| crystal | space group | system | method | result | measured |
|---|---|---|---|---|---|
| Si5CGe4 | R3m | - | r2SCAN | enthalpy of formation 0.23 eV/atom | - |
| Ti4WCo3 | P4/mmm | - | HSE06 | atomic volume 13.6 Å³ per atom | - |
| silicon(IV) oxide | P6322 | [0001] axis strained uniaxially by +0.8% | non-SCC DFTB (tight binding) | atomic volume 14.8 Å³ per atom | unstrained SiO2 (P3221): volume 12.56 Å³/atom (diffraction) |
| Cu2HgSiSe3S | Cm | - | HSE06 | atomic volume 21.9 Å³ per atom | - |